First-principles data

With HSE06@PBE, we obtain for willemite-II Si3N4 [I-43d] a computed band gap of 5.6 eV. In the lab, Si3N4 (amorphous) shows a band gap of 5.0 eV (298 K).

Calculations on hexagonal AlB<sub>2</sub>As<sub>3</sub> [P-6m2] with hybrid DFT (HSE06) yield a computed band gap of 0.0 eV.

With SevenNet-0 (machine-learned potential), we obtain for rhombohedral LiICl<sub>2</sub> [R-3m] (remark: doubtful: it relaxed to a cell whose proportions differ from the given one's by over 8%; without LO-TO splitting) a top optical phonon of 459 cm⁻¹.

With AM05, we obtain for WMoO6 [Fm-3m] (+1% uniaxial strain along [111]) (remark: doubtful: the gap is so narrow that the bands may be crossed or inverted) a computed band gap of 0.0 eV.

With mBJ, we obtain for ScGa3O6 [Cm] (+3% biaxial strain in the (001) plane, other dimensions held) a computed band gap of 4.4 eV.

Calculations on tetragonal ZrSnO<sub>3</sub> [P4mm] with MACE-MPA-0 (machine-learned potential) yield a lowest optical phonon at the zone centre (negative if imaginary) of -93.85 cm⁻¹.

With DFT (PBEsol), we obtain for MgNiO2 [R-3m] (-2.4% biaxial strain in the (0001) plane) a mean electron mass of 1.82 electron masses.

Calculations on trigonal GaScYN<sub>3</sub> [P3m1] with PET-MAD-S 1.6 (machine-learned potential) yield a lowest optical phonon at the zone centre (negative if imaginary) of 90.22 cm⁻¹.

With optB88-vdW, we obtain for hexagonal TiSSe [P6<sub>3</sub>mc] (lattice fixed to that of SnSSe) a computed band gap of 0.3 eV.

Calculations on InGaSe2 [R3m] with PBE+D3(BJ) yield a bulk modulus of 29 GPa.

Calculations on Fe3Pt4Ni5 [Amm2] with EAM (force field) (remark: without LO-TO splitting) yield a top optical phonon of 272 cm⁻¹.

With DFT (PBEsol), we obtain for rhombohedral In<sub>7</sub>As<sub>6</sub>Sb [R3m] an energy of formation of -0.2 eV per atom.

With r2SCAN+D3(BJ), we obtain for trigonal ordered AlSe<sub>0.75</sub>S<sub>0.25</sub> [P3m1] (+1.6% biaxial strain parallel to (0001)) a strain normal to the (0001) plane of -0.845 %.

Calculations on InAuP2 [P-4m2] with PET-MAD-S 1.6 (machine-learned potential) (remark: doubtful: it relaxed to a cell whose proportions differ from the given one's by over 8%) yield a lowest optical phonon at the zone centre (negative if imaginary) of 66.89 cm⁻¹.

Calculations on trigonal Zn<sub>2</sub>CaP<sub>2</sub> [P-3m1] with DFT (PBE) yield a computed band gap of 0.8 eV.

With MACE-MPA-0 (machine-learned potential), we obtain for Ba2NbSnO6 [I4/m] (remark: doubtful) an energy of formation of -2.6 eV per atom.

Calculations on cubic AlCo<sub>2</sub>Zr<sub>3</sub> [Fd-3m] with DFT (PBE) yield a computed gap between filled and empty bands at the mesh's k-points, which can be wider than the band gap (0 if under 0.1 eV) of 0.00 eV.

Calculations on zinc-blende BeS [F-43m] (-1% uniaxial strain along [001]) with PBEsol+D3(BJ)-ATM (remark: without LO-TO splitting) yield a top optical phonon of 599 cm⁻¹.

Calculations on β-quartz germanium oxide with mBJ yield a mean electron mass of 0.48 electron masses.

Calculations on orthorhombic ordered In<sub>0.5</sub>Al<sub>0.5</sub>P<sub>0.5</sub>Sb<sub>0.5</sub> [Pmm2] (lattice fixed to that of GaAlPSb) with DFT (PBE) yield a lowest optical phonon at the zone centre (negative if imaginary) of 44.26 cm⁻¹.

Calculations on Pb2ZrSnO6 [I4mm] with vdW-DF-cx (remark: doubtful) yield a hole mass (harmonic mean over directions) of 0.970 m_e.

With DFT (PBEsol), we obtain for tetragonal SnTi<sub>2</sub>PbO<sub>6</sub> [P4/mmm] (under an applied pressure of 3 GPa) a computed smallest direct gap of 1.195 eV.

Calculations on tetragonal GaCuI<sub>4</sub> [I-4] (+0.75% biaxial strain parallel to (001)) with PET-OMAD-S (machine-learned potential) yield a volume of 35 Å³ per atom. When unstrained GaCuI4 (I-4) is measured, the volume is 35.91 Å³/atom (diffraction).

With r2SCAN+rVV10, we obtain for Ga2B2N3As [Pmm2] (at 4 GPa) a computed band gap of 0.7 eV.

With rev-vdW-DF2, we obtain for CdCl2-type nickel dichloride [R-3m] (ε<sub>biax</sub> = +2% in the (0001) plane, all other strains zero) (remark: without LO-TO splitting) a top optical phonon of 254 cm⁻¹.

With EAM (force field), we obtain for monoclinic AgCuNiPd [Cm] (remark: without LO-TO splitting) a top optical phonon of 235 cm⁻¹.

With DFT (PBE), we obtain for tetragonal Zr<sub>2</sub>HfSiO<sub>8</sub> [P-4m2] (remark: without LO-TO splitting) a top optical phonon of 711 cm⁻¹.

Calculations on rhombohedral VHf<sub>4</sub>N<sub>5</sub> [R-3m] (lattice fixed to that of Ti<sub>4</sub>VN<sub>5</sub>) with DFT (PBEsol) yield a mean distance to the nearest neighbour of 2.077 Å and a mean distance from the Hf site to its 6 nearest neighbours of 2.114 Å.

With revTPSS, we obtain for rock-salt HfN [Fm-3m] a volume of 11 Å³ per atom. In the lab, it shows a volume of 11.53 Å³/atom (diffraction).

With optB86b-vdW, we obtain for orthorhombic WTiSi<sub>4</sub> [F222] a volume of 14 Å³ per atom.

Calculations on tetragonal NbTi<sub>4</sub>N<sub>5</sub> [I4/mmm] with DFT (LDA) (remark: doubtful) yield a density of states within about 0.2 eV of the Fermi level of 0.416 states/eV per atom.

Calculations on cubic ordered Ta<sub>0.5</sub>Nb<sub>0.5</sub> [Pm-3m] with MACE-MPA-0 (machine-learned potential) yield a volume of 18 Å³ per atom.